Crystal & Symmetry & System & Method & Remark & Result & observed \\
\hline
ordered Sn0.25Ge0.25Si0.5O2 & Pm & - & PBEsol & - & lattice constant a 4.362 Å; lattice constant b 2.870 Å; lattice constant c 8.894 Å & - \\
BiNbTe4 & Imma & (110) surface, 5.7 Å thick film & PBEsol & - & ionization energy 4.63 eV & - \\
TiGeSi & Imm2 & (010) surface, 5.2 Å thick film & r²SCAN & doubtful: it includes the strain energy of another functional's geometry & surface energy 1.68 J/m2 & - \\
Sb2TeSe2 & - & atomically thin sheet & HSE06@PBE & - & ionization energy 5.21 eV & - \\
GeSi2N4 & Pm & point defect Ce_{Si} (site 1 of 4), 1/8 substitution & PET-OMat-S (machine-learned potential) & - & substitution energy 2.71 eV & - \\
Ga2AlN2P & P3m1 & - & PBE+D3(BJ) & - & density of states within about 0.4 eV of the Fermi level 0.064 states/eV per atom & - \\
Ca2NH & P-3m1 & (11-20) surface, 7.0 Å thick film & PBE & - & ionization energy 2.38 eV & - \\
Nb2Cr2CN & P4mm & (110) surface, 6.4 Å film & PBEsol & - & surface energy 2.20 J/m2 & - \\
TaSiC2 & P3m1 & point defect Sc_{Ta} (site 1 of 4), 1/12 substitution & PBE & doubtful: the average over energy may be far from the value at the Fermi level itself, and can even change the other way & density of states within about 0.4 eV of the Fermi level 0.227 states/eV per atom & - \\
Hf3Ti2SiC6 & P31m & - & PBE & doubtful: it includes the strain energy of another functional's geometry & energy of mixing from HfSiC2 and HfTiC2 in the P3m1 structure 45.26 meV/atom & - \\
ordered In0.5Ga0.5Se & R3m & atomically thin sheet, layer count 3 & LDA & doubtful & electron affinity 5.21 eV & - \\
ordered SrZr0.5Ti0.5O3 & Fm-3m & - & PBE & - & density 5.108 g/cm³; mean distance to the nearest neighbour 2.161 Å; lattice constant a 8.111 Å; mean distance from Sr to its 12 nearest neighbours 2.868 Å & - \\
Mg2AgZn & Fm-3m & (110) surface, 7.0 Å thick film & r²SCAN & - & surface energy 0.87 J/m2 & - \\
ordered Ba0.5Sr0.5HfO3 & Cmmm & - & r²SCAN & - & density 7.980 g/cm³; mean distance to the nearest neighbour 2.217 Å; lattice constant a 8.239 Å; lattice constant b 8.270 Å; lattice constant c 4.140 Å; mean distance from Hf to its 6 nearest neighbours 2.070 Å & - \\
MoTe2 & P21/m & - & PBE+D3(BJ) & - & volume 24.2 Å³/atom & MoTe2 (P63/mmc): volume 24.96 Å³/atom (diffraction) \\
Ni2Cu3 & C2/m & (100) surface, 7.2 Å thick film & LDA & - & work function 5.15 eV & - \\